Compound; Space group; lab value; Method; Remark; Mean atomic volume [Å³ per atom]
Mg7S3Te4; R3m; -; r2SCAN meta-GGA; -; 28.6
magnesium tin selenide (Mg2SnSe4); Cmc21; -; r2SCAN meta-GGA; -; 23.8
C6H5NO3; P21/m; volume = 9.91 Å³/atom (125 K, diffraction); rVV10; -; 9.6
cadmium mercury titanium selenide (CdHgTiSe4); I-4; -; PET-MAD-S 1.6 (machine-learned potential); -; 28.0
Mn-Fe-Pd-Pt compound MnFe3PdPt5; Pmm2; -; r2SCAN meta-GGA; not the ground state; 14.4
barium tin titanium oxide (BaSnTi2O6); Cm; -; GGA-PBEsol; doubtful: it relaxed to a cell whose proportions differ from the given one's by over 8%; 12.7
yttrium zirconium nitride (Y4ZrN5); I4/m; -; PET-OMAD-S (machine-learned potential); -; 13.6
cobalt hafnium germanide (Co6HfGe4); P-6m2; -; GGA-PBEsol; -; 12.5